DFT results

compound; space group; method; remark; heat of formation [eV atom⁻¹]; measured
scotlandite (PbSO₃); -; r²SCAN+rVV10; doubtful: it includes the strain energy of another functional's geometry; -1.5; PbSO3 (phase not stated): formation enthalpy = -669.9 kJ/mol (298 K)
ordered Rb₀.₅K₀.₅Ag₄Te₁.₅Se₁.₅; Pmm2; DFT (PBEsol); -; -0.3; -
intermetallic W₃Ni; Pm-3m; PET-OMat-S (machine-learned potential); -; 0.2; -
K4CdAsP; R3m; r²SCAN+D3(BJ)-ATM; -; -0.5; -
rock-salt InTe; -; SevenNet-0 (machine-learned potential); -; -0.3; InTe (I4/mcm): formation enthalpy = -71.2 kJ/mol (298.15 K, direct synthesis in a calorimetric bomb)
ordered In₀.₈Al₀.₂P; R3m; DFT (PBE); -; -0.3; -
NaLi5; P-3m1; DFT (PBEsol); -; 0.0; -
intermetallic AlCu; R-3m; r2SCAN meta-GGA; doubtful: it includes the strain energy of another functional's geometry; -0.1; AlCu (C2/m): formation enthalpy = -9.5 kcal/mol (298 K)
YB₂C₂; P4/mbm; DFT-LDA; -; -0.5; -
gallium aluminum oxide GaAlO₃; R32; DFT (PBEsol); -; -2.5; -
ordered Sn₀.₅Si₀.₅O₂; Pmmm; DFT-LDA; doubtful: it includes the strain energy of another functional's geometry; -2.3; -
CsCrAs₂Te₇; C2; PW91; doubtful: it includes the strain energy of another functional's geometry; -0.2; -